Computed values

## orthorhombic Zn3N2 (Fmmm), ε = -3.6% along [001], all other strain components zero
MGGAC results
theoretical Eg: 0.00 eV
experiment: Zn3N2 (Ia-3): optical gap = 1.52 eV (film, direct transition assumed, optical absorption)

## cubic WS3 (Pm-3m), ε = +1% along [111], all other strain components zero
GFN1-xTB (tight binding) results
theoretical Eg: 0.00 eV

## Ti2AlN (P63/mmc)
BLYP results
theoretical Eg: 0.00 eV
experiment: band gap = 0 eV (MAX phase, a metal, no gap)

## monoclinic KCdFBrCl (Pm), Pm-ordered, unlike-pair fraction 57%
LC-ωPBE results
theoretical Eg: 9.86 eV

## tetragonal BeZnSeTe (I-4m2)
HISS results
theoretical Eg: 2.85 eV

## FeSi-type PtAl, ε = -2.4% along [001], all other strain components zero
DFT-PBEsol results
theoretical Eg: 0.00 eV
experiment: unstrained PtAl (P213): band gap = 0 eV (a metal, no gap)

## orthorhombic B2PSb (Pmc2_1)
DFT-HSE06 results
theoretical Eg: 0.87 eV

## WC-type VC
PBEsol+SOC results
theoretical Eg: 0.00 eV
experiment: VC (NaCl type, Fm-3m): band gap = 0 eV (a metal, no gap)

## monoclinic ordered Hf0.25Zr0.25Ti0.5Te2 (P2/m), ε = -2.25% along [100], all other strain components zero
HSE06+D3(BJ) results
theoretical Eg: 0.00 eV

## monoclinic K2NbCl2Br4 (C2/m), pressurized to 1 GPa
PBEsol+DMFT results
theoretical Eg: 0.00 eV

## hexagonal Be3N2 (P6_3/mmc)
DFT-r2SCAN results
theoretical Eg: 4.04 eV
experiment: Be3N2 (Ia-3): band gap = 3.8 eV (film, ellipsometry)

## Zn3MgS4 (Cmmm)
DFT-PBEsol results
theoretical Eg: 0.00 eV
experiment: Zn0.75Mg0.25S (alloy, P63mc): band gap = 3.95 eV (film, 300 K, optical transmission)

## triclinic SeS (P1), (001) biaxial strain, ε = +2%
r2SCAN+D3(BJ) results
remark: doubtful: it relaxed to a cell whose proportions differ from the given one's by over 8%
theoretical Eg: 1.72 eV

## MgPbSn2Te4 (Imma), Imma order with 46% unlike pairs
GW (G0W0 from r2SCAN) results
theoretical Eg: 0.40 eV

## monoclinic C4H4FN3O (P2_1/c), pressurized to 2 GPa
DD-r2SCANH results
theoretical Eg: 5.71 eV

## rhombohedral CaSnS2 (R-3m)
DFT-r2SCAN results
theoretical Eg: 1.54 eV

## Tl2CdGeO4 (I-4), on the lattice of K2CdGeO4
DD-RSH-CAM results
theoretical Eg: 3.20 eV

## tetragonal CSe2 (P4_2/mnm)
HSE06+D3 results
theoretical Eg: 3.23 eV

## monoclinic Zn2Ge3O8 (C2/m)
DFT-HSE06 results
theoretical Eg: 4.19 eV

## monoclinic Sn3HfSSe7 (Cm)
rev-vdW-DF2 results
theoretical Eg: 0.00 eV

## tetragonal Ti3Co2Cu (P4/mmm), shear strain of +2.25% between the [001] and [100] directions
rMS-RPBEl results
theoretical Eg: 0.00 eV

## monoclinic Sr2WTiO6 (C2/m), under uniaxial strain of -1.6% in the [100] direction
HISS results
theoretical Eg: 0.00 eV

## trigonal HfMo2S8 (P-3m1)
HSE06+D3 results
theoretical Eg: 1.23 eV

## Cs3TaSe4 (I-42m)
HSEsol results
theoretical Eg: 3.10 eV